Q: What does r2SCAN give for GeHfO3 (space group R3m, #160)?
A: The ΘD (elastic) is 375.1 K.

Task: estimate the r2SCAN+rVV10 result for Sn2SeTe (space group Cm, #8) (+0.5% uniaxial strain parallel to [100]).
Answer: CBM effective mass 0.18 mₑ

Task: estimate the evGW@r2SCAN result for Mg2CdZnO4 (space group P3m1, #156) (-1.2% (0001) biaxial strain).
Answer: calculated Eg 2.89 eV

Q: What does BEEF-vdW give for LuCu4 (space group I4/m, #87)?
A: The volume per atom is 15.2 Å³/atom.

Q: What does PBEsol give for VIrCoSn (space group F-43m, #216) (keeping the MnIrCoSn lattice)?
A: The average nearest-neighbor distance ⟨dNN⟩ is 2.645 Å and the mean distance between the vanadium site and the 8 closest atoms is 2.645 Å.

Q: What does PBEsol give for IrRh3 (space group Pm-3m, #221)?
A: The volume per atom is 13.7 Å³/atom.

Task: estimate the rev-vdW-DF2 result for NiO (space group Fm-3m).
Answer: spin polarisation near the Fermi level -17.23 %, shear modulus (VRH average) 50.57 GPa, polycrystalline Young's modulus (Hill) 137.9 GPa and VRH Poisson's ratio 0.364
When it is measured, the shear modulus is 84 GPa (298 K, fully dense), the Young's modulus is 231.9 GPa (single crystal, 298 K) and the Poisson's ratio is 0.28 (single crystal, 298 K).

Task: estimate the PBEsol result for AuCuBr6 (space group R-3, #148).
Answer: E_form -0.24 eV per atom